Crystal, Space group, Case, experimental value, Functional, Remark, Result
IrB, P-6m2, (11-21) surface, -, DFT (r2SCAN), -, surface energy γ 1.9 J/m^2
palladium boride (Pd5B2), C2/c, (100)-oriented surface, -, RPBE, "on (100), nearest to B", "Ea(O2(g) dissociative adsorption, RPBE) 0.42 eV"
Sc2Ni2Sn intermetallic, P4/mbm, -, volume 17.00 Å³/atom (diffraction), BEEF-vdW, -, average volume per atom 17 Å3/atom
B-type Dy2O3, -, interstitial silicon, -, "the study of a defect (r²SCAN, against HSE06's band edges)", -, mid-gap defect formation energy in the most favourable chemical-potential limit -0.03 eV; interstitial formation energy at mid-gap (elemental reference) -0.03 eV
Nd2Fe15Co2 intermetallic, R-3m, -, -, DFT (r2SCAN), -, theoretical density 7.74 g/cm3; decomposition energy (negative if stable) 111 meV atom⁻¹; electronic density of states at the Fermi level N(EF) 0.64 per eV per atom
rhodium niobium nitride (RhNb15N16), Fmm2, -, -, DFT (r2SCAN), the magnetic order is undecided, largest site-resolved magnetic moment 0.71 μB; Js 0.04 T; modulus of the electron spin polarization P(EF) 4 %; FM stabilisation energy against the most favourable competing order 0.0 meV per magnetic atom
ordered Ta0.6Nb0.4 (103) surface, I4/mmm, -, -, r²SCAN+rVV10, -, surface energy γ 2.9 J/m^2
cerium zinc antimonide (Ce2ZnSb4), P-4m2, -, -, r²SCAN+rVV10, -, computed energy gap 0.0 eV
lithium barium silicide (Li4Ba3Si8), C2/m, -, -, r²SCAN+rVV10, -, average volume per atom 21 Å3/atom
β-ZrNBr, -, -, -, r²SCAN+rVV10, -, rigidity modulus 26 GPa; elastic modulus (E) 67 GPa
Mn2Co3Ga intermetallic, Cmmm, -, -, DFT (r2SCAN), -, rigidity modulus 99 GPa; elastic modulus (E) 248 GPa
titanium tantalum nitride (TiTa3N6), P2_1/m, -, -, DFT (r2SCAN), -, theoretical density 10.62 g/cm3; decomposition energy (negative if stable) 153 meV atom⁻¹; cohesive energy Ec 6.98 eV/atom; electronic density of states at the Fermi level N(EF) 0.13 per eV per atom